crystal & space group & case & functional & remark & result & experiment \\
\hline
TiTe & P-6m2 & lattice parameters set to ZrTe values & optB88-vdW & - & calculated band gap 0.00 eV & - \\
Bi$_2$TaPO$_8$ & P2/c & - & DFT-PBEsol & - & mean electron mass 0.76 electron masses & - \\
ErTiSi & P4/nmm & - & DFT-r2SCAN & doubtful: the run may have ended in a false, metastable or unconverged electronic or spin state & density of states within about 0.2 eV of the Fermi level 2.042 states/eV per atom; spin polarisation near the Fermi level -79.73 %; largest spin moment on one atom 2.674 μB & ordered moment = 8.4 μB (for Er, give or take 0.5, at 2 K, by neutron diffraction, on a powder) \\
NaYIn$_2$I$_6$ & R3 & - & DFT-PBEsol & - & calculated smallest direct gap 2.433 eV & - \\
Cu$_3$SbSe$_4$ & I-42m & - & DFT-r2SCAN & - & density of states within about 0.2 eV of the Fermi level 0.256 states/eV per atom & - \\
Lu$_2$AsTe & P-6m2 & - & DFT-r2SCAN & - & density 9.079 g/cm³; mean distance to the nearest neighbour 2.894 Å; lattice constant a 4.085 Å; lattice constant c 27.97 Å & - \\
YNi$_4$InAl$_2$ & R-3m & - & DFT-r2SCAN & - & density 6.553 g/cm³; mean distance to the nearest neighbour 2.487 Å; lattice constant a 4.082 Å; lattice constant c 25.94 Å; mean distance from the In site to its 8 nearest neighbours 2.695 Å & - \\
HfZrSi2C4 & P3m1 & +4.5% biaxial strain in the (0001) plane & DFT-r2SCAN & - & onset of strong absorption (10 per μm) 1.520 eV; reflectance at 589 nm 29.03 %; refractive index at 589 nm 3.030; extinction coefficient at 589 nm 0.913; refractive index at 193 nm 2.117; extinction coefficient at 193 nm 2.378 & - \\
Zn7Se6Te & R3m & - & MACE-MPA-0 (machine-learned potential) & - & volume 24.6 Å³ per atom & - \\
K$_2$PdNiH$_6$ & P-3m1 & - & MACE-MPA-0 (machine-learned potential) & without LO-TO splitting & top optical phonon 1381 cm⁻¹ & - \\
Sr$_2$AgAuBi$_2$ & P-4m2 & -2% [100] uniaxial strain & DFT-r2SCAN & doubtful: the k-mesh, or the interpolation on it, may be too coarse & density of states within about 0.2 eV of the Fermi level 0.053 states/eV per atom & - \\
NiMoF$_6$ & R-3 & +1.2% [0001] uniaxial strain & DFT-HSE06 & - & calculated band gap 2.31 eV & - \\
ilmenite NiTiO$_3$ & - & +2% [0001] uniaxial strain & DFT-r2SCAN & - & largest spin moment on one atom 1.648 μB; energy relative to the unstrained cell 2.629 meV/atom; uniaxial stress, positive in tension 4.523 GPa & unstrained NiTiO3 (R-3): ordered moment = 2.25 μB (powder, for Ni, neutron diffraction) \\
Nb3Co3Ge2Si & P-62m & - & DFT-PBEsol & - & density 8.579 g/cm³; mean distance to the nearest neighbour 2.438 Å; lattice constant a 6.191 Å; lattice constant c 3.666 Å; mean distance from the Co site to its 12 nearest neighbours 2.653 Å & - \\
C$_{14}$H$_{12}$O$_8$S$_4$ & P-1 & +1.2% [100] uniaxial strain & DFT (LDA) & - & mean electron mass 3.20 electron masses & - \\
SrS$_4$ & C2/c & - & DFT-r2SCAN & - & calculated band gap 0.00 eV & - \\
Cl$_{3}$FeRb & Pm-3m & [001] axis strained uniaxially by -1.5% & DFT-r2SCAN & doubtful: the average over energy may be far from the value at the Fermi level itself, and can even change the other way & density of states within about 0.4 eV of the Fermi level 0.568 states/eV per atom & - \\
CaWO4 & I41/a & +3% biaxial strain in the (100) plane, other dimensions held & DFT-PBEsol & - & hole mass (harmonic mean over directions) 2.199 m_e; energy relative to the unstrained cell 11.05 meV/atom; mean in-plane stress, positive in tension 4.728 GPa & - \\
Lu$_2$GeSe & R-3m & - & r2SCAN+D3(BJ)-ATM & - & density of states within about 0.2 eV of the Fermi level 0.139 states/eV per atom & - \\
Ag$_2$ZnI$_4$ & Aem2 & - & PET-MAD-S 1.6 (machine-learned potential) & - & shear modulus (Hill average) 6.29 GPa; Young's modulus (Hill average) 16.71 GPa; Poisson's ratio (Hill average) 0.329; longitudinal speed of sound in a polycrystal 2.175 km/s; transverse speed of sound in a polycrystal 1.097 km/s; elastic Debye temperature 111.1 K & - \\
V$_2$AuAl & I4/mmm & - & DFT-r2SCAN & - & volume 14.4 Å³ per atom & - \\
CoPt$_2$Ni$_8$ & C2/m & (010) plane strained biaxially by -0.5% & HISS & - & density of states within about 0.4 eV of the Fermi level 0.269 states/eV per atom; spin polarisation near the Fermi level -22.90 %; largest spin moment on one atom 1.962 μB & - \\
Lu$_6$TeO$_{12}$ & R-3 & - & DFT-HSE06 & - & calculated band gap 4.46 eV & - \\
MoCo$_2$Pt & I4/mmm & - & DFT-PBEsol & - & density of states within about 0.4 eV of the Fermi level 1.193 states/eV per atom; largest spin moment on one atom 0.907 μB & - \\